DFT results

When Pt<sub>3</sub>CuAl<sub>2</sub> (P4/mmm) (on the lattice of Rh3CuAl2) is calculated with PBEsol, the electronic DOS in a window of about ±0.2 eV centered on the Fermi energy is 0.381 states/eV per atom, the unscreened plasma energy averaged over polarisation directions is 6.659 eV, the ω<sub>p</sub> (basal plane) is 6.791 eV, the intraband plasma energy for polarisation parallel to the c axis is 6.387 eV, the (ρλ)_avg over directions is 8.680 10⁻¹⁶ Ω m² and the basal-plane ρλ is 8.304 10⁻¹⁶ Ω m². We ran PBEsol+SOC on Fe<sub>3</sub>Cu (P6<sub>3</sub>/mmc) and found that its electronic DOS in a window of about ±0.2 eV centered on the Fermi energy is 1.263 states/eV per atom, its largest local magnetic moment (spin contribution) is 2.490 μB and its maximum absolute site-resolved orbital moment m<sub>orb</sub> is 0.064 μB. When ordered In<sub>0.5</sub>Al<sub>1.5</sub>NAs (P3m1) is calculated with HISS, the electronic DOS in a window of about ±0.2 eV centered on the Fermi energy is 0.027 states/eV per atom. We ran HSEsol on La2Rh (R-3m) and found that its electronic DOS in a window of about ±0.2 eV centered on the Fermi energy is 0.893 states/eV per atom and its average band velocity magnitude at E<sub>F</sub> is 3.791 10⁵ m/s. We ran WC on Zr<sub>2</sub>N<sub>2</sub>Te (P6<sub>3</sub>/mmc) and found that its electronic DOS in a window of about ±0.2 eV centered on the Fermi energy is 0.116 states/eV per atom. When Hf<sub>2</sub>Ti<sub>2</sub>C (P-3m1) (on the lattice of Hf2Ti2O) is calculated with WC, the electronic DOS in a window of about ±0.2 eV centered on the Fermi energy is 0.722 states/eV per atom. When rock salt TaC is calculated with r²SCAN+SOC, the electronic DOS in a window of about ±0.2 eV centered on the Fermi energy is 0.302 states/eV per atom, the average band velocity magnitude at E<sub>F</sub> is 9.908 10⁵ m/s, the unscreened plasma energy averaged over polarisation directions is 8.412 eV and the (ρλ)_avg over directions is 7.014 10⁻¹⁶ Ω m². When TaC (Fm-3m) is measured, the plasma energy is 7.9 eV (fit to optical phase data). When Hf<sub>2</sub>MoIn (P4/mmm) is calculated with rSCAN, the electronic DOS in a window of about ±0.2 eV centered on the Fermi energy is 0.508 states/eV per atom and the average band velocity magnitude at E<sub>F</sub> is 4.468 10⁵ m/s.